Calculations on CdNiO₂ (Pmmm) (fixed MgNiO₂ cell) with PBEsol+SOC yield a largest on-site spin moment of 1.235 μ_B and a highest atom-resolved orbital moment m_L in absolute value of 0.126 μ_B.
Calculations on F₆ReSn (R3̄) (fixed PbReF₆ cell) with HSE06 yield a largest on-site spin moment of 2.700 μ_B.
As measured, unstrained LiLa2RuO6 (P21/c) has an ordered moment of 2.2 μB (powder, for Ru, neutron diffraction). With PBEsol, we obtain for LiLa2RuO6 (P21/c) (+2.4% biaxial strain in the (001) plane) a largest on-site spin moment of 1.871 μ_B, a median optical excitation energy of 5.819 eV, an E_strained − E_unstrained of 6.723 meV per atom and an avg. in-plane stress (+ = tension) of 3.893 GPa.
Calculations on BeMnO₂ (I4̄2d) (fixed BeCdO₂ cell) with mBJ yield a largest on-site spin moment of 4.478 μ_B.
Calculations on Co₁₀Cu₂MoW₃ (P4/mmm) (under 5 GPa) with PBEsol (remark: doubtful: a reported test of magnetic order or of stability may not show what is said of it) yield a largest on-site spin moment of 0.552 μ_B.
With AM05, we obtain for CMn₂NiZn (P4/mmm) (spin-parallel state) a largest on-site spin moment of 1.763 μ_B.
In the lab, unstrained MoNiO4 (C2/m) shows an ordered moment of 1.62 μB (for Ni, 1.5 K, neutron powder diffraction). Calculations on alpha-MoNiO₄ (C2/m) ((100)-plane biaxial strain: +2.4%) with r2SCAN yield a largest on-site spin moment of 1.669 μ_B, an E_strained − E_unstrained of 9.456 meV per atom and an avg. in-plane stress (+ = tension) of 5.082 GPa.
With HSE06, we obtain for C₁₀H₁₀FeN₄O₁₀ (P1̄) (under 1.5 GPa) a largest on-site spin moment of 3.598 μ_B.
Calculations on Ga₅O₁₂Tb₃ (Ia3̄d) with TASK yield a largest on-site spin moment of 5.803 μ_B.
With TM, we obtain for CaF₆Re (R3̄m) a largest on-site spin moment of 2.474 μ_B.
Calculations on Li14MnCuO9 (P3) (+3% biaxial strain in the (0001) plane) with HSE06 yield a largest on-site spin moment of 4.009 μ_B.
Calculations on Zr2Mn6B (Fm-3m) (spins 120° order) with PBEsol yield a largest on-site spin moment of 1.238 μ_B, a relative total energy (ferromagnetic start = 0) of 82.10 meV per Mn atom and a mean density of states in a window of roughly ±0.2 eV centred on E_F of 1.653 states/eV per atom.
Calculations on FeMg₂O₆Ru (R3) (R3-ordered, unlike-pair fraction 100%) with HSE06 (remark: doubtful: the run may have ended in a false, metastable or unconverged electronic or spin state) yield a largest on-site spin moment of 2.148 μ_B.
With HISS, we obtain for C₁₀H₂₄Cu₂N₄O₈ (P1̄) (under 2 GPa) (remark: not the ground state) a largest on-site spin moment of 0.749 μ_B.
Measurements on FeLaO3 (Pnma) find an ordered moment of 4 μB (for Fe, 290 K, neutron powder diffraction). Calculations on FeLaO₃ (Imma) with LAK yield a largest on-site spin moment of 4.197 μ_B.
Calculations on Fe₂Pd₂Pt₃ (C2/m) (up-up-down magnetic order) with HSE06 yield a largest on-site spin moment of 3.496 μ_B.
With HLE17, we obtain for O₁₂V₂W₃ (Pbcn) a largest on-site spin moment of 1.866 μ_B.
With mBEEF, we obtain for C16H28CuN2O2 (C2/c) (-0.75% biaxial strain in the (100) plane) a largest on-site spin moment of 0.628 μ_B.
With rev-vdW-DF2, we obtain for CuF₆InRb (P312) a largest on-site spin moment of 0.741 μ_B.
Calculations on CrCs₂I₆In (Fm3̄m) with HSE06 (remark: not the ground state) yield a largest on-site spin moment of 3.356 μ_B.
Calculations on F₆MoSb (P3̄) with TASK (remark: not the ground state) yield a largest on-site spin moment of 2.728 μ_B.
Calculations on CrMnO2F2 (Cmmm) with optB88-vdW+U yield a largest on-site spin moment of 3.863 μ_B.
Calculations on ClEuF (P4/nmm) with PBEsol+SOC yield a largest on-site spin moment of 6.639 μ_B and a highest atom-resolved orbital moment m_L in absolute value of 0.054 μ_B.
Experiment gives CuMnO2 (P-1) an ordered moment of 3.03 μB (triclinic low-temperature crednerite (C-1 setting), for Mn, 4 K, neutron powder diffraction). Calculations on CuMnO₂ (P1̄) with MS0 yield a largest on-site spin moment of 3.660 μ_B.